Formula & Space group & System & Functional & Remark & Result & measured \\
\hline
α-PbO2-type SnO$_{2}$ & - & - & DFT (PBEsol) & - & mean atomic volume 11.9 Å3/atom & SnO2 (P42/mnm): volume = 11.91 Å³/atom (diffraction) \\
MgLaAgSi2 & I-4m2 & - & DFT (PBEsol) & - & calculated energy band gap 0.00 eV & - \\
Pd12CuSb3 & P4/mmm & neutral Sb vacancy (site 1 of 2), 32-atom cell, from the pure elements & PET-MAD-S 1.6 (machine-learned potential) & - & formation energy E$_{f}$ 2.51 eV & - \\
V$_{2}$Ga & - & (110)-oriented film, ca. 11 Å thick & DFT (PBEsol) & - & lattice parameter a 4.393 Å; unit-cell edge length b 8.366 Å; mean distance to the closest neighbouring atom 2.505 Å; separation of the outermost nuclei along the surface normal 9.249 Å & - \\
ZnSiO$_{3}$ & R3m, #160 & - & DFT (PBEsol) & - & ⟨ε$_{∞}$⟩ 4.098; long-wavelength refractive index n$_{∞}$ averaged over polarisation directions 2.024 & ZnSiO3 (amorphous): refractive index = 1.65 (at 589 nm) \\
BaCu$_{2}$O$_{2}$ & I4$_{1}$/amd, #141 & zirconium substituting for copper, 1-in-12 replacement & DFT (r2SCAN) & - & net spin magnetisation per cell 1 μ_B; maximum atom-resolved spin moment 0.189 μ_B & - \\
RbAgZnS$_{2}$ & Cmme, #67 & - & DFT (PBEsol) & - & E$_{f}$ -0.75 eV per atom & - \\
Ba$_{2}$LaFeO$_{6}$ & Fm-3m, #225 & - & MS2 & not the ground state & net magnetization 0.30 Bohr magnetons per atom & - \\
Ti4Co5Ag & P4/mmm & - & DFT (PBEsol) & without LO-TO splitting & ω$_{max}$(Γ) 336 1/cm & - \\
Fe2CoPt5Ni2 & P2/m & neutral Pt vacancy (next to 6 Fe, 2 Ni and 4 Pt), 40-atom cell, from the pure elements & DFT (r2SCAN) & - & formation energy E$_{f}$ 1.97 eV & - \\
Cu$_{21}$Si$_{2}$Ge & Immm, #71 & - & DFT (r2SCAN) & - & E$_{f}$ -0.02 eV per atom & - \\
MgZr3Ti2 & P4/mmm & - & EAM (force field) & - & mean atomic volume 20.9 Å3/atom & - \\
Ba$_{4}$Nb$_{2}$O$_{9}$ & P6$_{3}$/m, #176 & cesium substituting for barium (site 3 of 3), 1-in-8 replacement & DFT (r2SCAN) & - & substitution energy 4.39 eV & - \\
B$_{2}$NP & Pmc2$_{1}$, #26 & (110) slab, thickness t = 7.5 Å & HSE12 & doubtful: it includes the strain energy of another functional's geometry & surface energy γ 0.52 J/m² & - \\
HfPd$_{6}$Ag & P4/mmm, #123 & - & hybrid DFT (HSE06) & - & mean density of states in a window of roughly ±0.4 eV centred on E$_{F}$ 0.519 states/eV per atom & - \\
WMo2Se4Te2 & Cm & sheet, 1 layer & DFT (r2SCAN) & doubtful & E$_{vac}$ − E$_{CBM}$ 4.13 eV & - \\
ScNi$_{5}$Ga$_{7}$ & Imm2, #44 & silicon substituting for gallium (next to 7 Ga, 6 Ni and 1 Sc), x_Si = 14.3% & DFT (LDA) & doubtful: the average over energy may be far from the value at the Fermi level itself, and can even change the other way & mean density of states in a window of roughly ±0.4 eV centred on E$_{F}$ 0.468 states/eV per atom & - \\
In$_{2}$Ga$_{2}$Al$_{3}$As$_{7}$ & Cm, #8 & - & DFT (PBEsol) & - & calculated largest spacing between adjacent energy levels near the Fermi level 0.263 eV; calculated highest occupied to lowest unoccupied eigenvalue gap 0.263 eV & - \\
In$_{2}$S$_{2}$Se & I4$_{1}$md, #109 & phosphorus substituting for sulfur, 1-in-16 replacement & DFT (PBEsol) & - & substitution energy 2.16 eV & - \\
ordered InTe$_{0.5}$Se$_{0.5}$ & P-3m1, #164 & - & r2SCAN+D3(BJ) & - & electron effective mass m* 0.10 m0 & - \\
Sr6RhPt & P-31c & - & optB88-vdW & - & mean density of states in a window of roughly ±0.4 eV centred on E$_{F}$ 0.617 states/eV per atom & - \\
In$_{7}$NP$_{6}$ & Imm2, #44 & - & DFT (r2SCAN) & - & lattice parameter a 4.084 Å; unit-cell edge length b 28.74 Å; lattice parameter c 5.739 Å & - \\
YFeF$_{6}$ & Fm-3m, #225 & (001) slab, thickness t = 4.1 Å & DFT (PBEsol) & - & net magnetization 0.62 Bohr magnetons per atom & - \\
InAl$_{4}$As$_{3}$Sb$_{2}$ & Imm2, #44 & - & DFT (PBEsol) & - & directionally averaged hole effective mass (harmonic mean) 0.167 m0; arithmetic mean of the Voigt and Reuss shear moduli 31.59 GPa; polycrystalline Young's modulus (Hill) 80.75 GPa; VRH Poisson's ratio 0.278; H$_{V}$ (empirical estimate) 4.771 GPa & - \\